Simulation summary

[DFT-r2SCAN] MnNi4Pd2Pt in P4mm: electronic density of states near the Fermi level (within about 0.4 eV) = 0.929 states/eV per atom, spin polarization P close to the Fermi level = -58.09 %, maximum site-projected spin moment = 3.799 Bohr magnetons
[DFT-PBEsol] Sr2HfTiO6 in I4/m: average volume per atom = 12.6 A^3/atom
[DFT-PBEsol] AlGaO6Zn3 in R3m: computed largest spacing between adjacent energy levels near the Fermi level = 1.280 eV, computed HOMO-LUMO energy gap ΔE_HL = 1.280 eV
[WC] aluminum trifluoride (AlF3) in R-3m: bulk modulus K = 126 GPa; vs experimental value: AlF3 (R-3c): bulk modulus 53.06 GPa (powder, 295 K, diamond-anvil X-ray diffraction)